compound	space group	system	method	remark	E<sub>vac</sub> − E<sub>F</sub> [eV]	measured
ordered Ga<sub>0.5</sub>Al<sub>0.5</sub>	-	film with its surfaces parallel to the (10-10) planes, ~8 Å thick ({211} of the parent cubic lattice), outermost Al replaced by Sn	PBEsol	-	4.1	-
NiSb2	Pnnm	(001) surface, 5.8 Å film	LDA	-	4.6	-
cubic BAs	-	(110)-oriented surface, 5.1 Å slab	PBEsol+D3	-	5.4	-
TaW6	Fmmm	(010) surface, 4.5 Å film	r2SCAN	-	4.7	-
WMo<sub>2</sub>	I4/mmm, No. 139	(110)-oriented surface, 8.9 Å slab	PBEsol	-	4.8	-
Ru	Fm-3m, No. 225	(111)-oriented surface, 10.9 Å slab	PBEsol	-	5.1	Ru (hcp, P63/mmc): work function = 4.71 eV (298 K)
CoSnCl<sub>6</sub>	R3, No. 146	2D sheet, 1-layer	LDA	-	6.4	-
Sn<sub>2</sub>GeTe<sub>5</sub>Se	-	2D sheet	r2SCAN	doubtful	5.2	-
ordered PbS<sub>0.6</sub>Te<sub>0.4</sub>	R-3m, No. 166	(11-20)-oriented surface, 6.5 Å slab	LDA	-	4.4	-
MoSe2	P21/m	sheet, 2 layers	LDA	-	5.1	MoSe2 (phase not stated): work function = 4.3 eV (exfoliated monolayer on graphene/SiC, in ambient air, n-type, Kelvin probe microscopy)
PdNi<sub>4</sub>	C2/m, No. 12	(001)-oriented surface, 10.6 Å slab	r2SCAN	-	4.4	-
AgAl	P-6m2, No. 187	(11-20)-oriented surface, 4.4 Å slab	revPBE+D3(BJ)	-	4.3	-
ε-FeSi	P2<sub>1</sub>3, No. 198	(001)-oriented surface, 4.4 Å slab	r2SCAN	doubtful	4.6	-
Hf<sub>2</sub>Si	I4/mcm, No. 140	(101)-oriented surface, 10.0 Å slab	revPBE	-	3.3	-
body-centered cubic Au	-	(110)-oriented surface, 4.6 Å slab	r2SCAN	-	5.4	Au (fcc, (2x1) missing-row reconstructed surface, Fm-3m): work function = 5.39 eV ((110) face, Kelvin probe force microscopy)
Al	R-3m, No. 166	(10-11)-oriented surface, 5.8 Å slab	r²SCAN+D4	-	4.3	Al (α-Al, fcc, Fm-3m): work function = 4.28 eV
V<sub>2</sub>Cl	C222, No. 21	(001)-oriented surface, 5.7 Å slab	LDA	-	5.0	-
Zr	-	(0001) film, about 13 Å thick, with Sc for the outermost Zr	PBE	-	3.9	-
ordered Hf<sub>0.5</sub>Zr<sub>0.5</sub>	-	film with its surfaces parallel to the (11-20) planes, ca. 8 Å thick, outermost hafnium exchanged for aluminum	r2SCAN	-	3.5	-
NiAs-type NiTe	P6<sub>3</sub>/mmc, No. 194	(11-20)-oriented surface, 6.0 Å slab	PBEsol	-	4.7	-
Zr4PtZn	C2/m	(100) surface, 16.3 Å film	PBEsol	-	4.2	-
CoCuSi<sub>2</sub>	Pmn2<sub>1</sub>, No. 31	(010)-oriented surface, 5.2 Å slab	PBE	-	4.6	-
Ti<sub>2</sub>CN	Pmmn, No. 59	(001)-oriented surface, 12.0 Å slab	r2SCAN	-	3.9	-
GeBi2Te4	R3m	sheet, 2 layers	vdW-DF-C09	doubtful	4.3	-
Ta<sub>5</sub>Nb	P2/m, No. 10	(100)-oriented surface, 11.3 Å slab	PBE	-	3.5	-
TaNbP2	Pc	(010) surface, 4.7 Å film	PBEsol	-	4.7	-
CoNiB	Ima2	(010) surface, 7.5 Å film	PBE	-	4.3	-
TaSiC<sub>2</sub>	P3m1, No. 156	(11-20)-oriented surface, 8.0 Å slab	PBEsol	-	4.1	-
CoAuTl<sub>2</sub>Al<sub>2</sub>	R-3m, No. 166	(11-20)-oriented surface, 4.2 Å slab	PBE	-	4.2	-
FeYAsS	P4/nmm	(100) surface, 4.4 Å film	PBE	-	5.0	-
TiCrC<sub>2</sub>	R-3m, No. 166	(11-20)-oriented surface, 5.9 Å slab	optB86b-vdW	doubtful	4.5	-
PtSeTe	P3m1, No. 156	(11-20)-oriented surface, 9.8 Å slab	PBEsol	-	4.8	-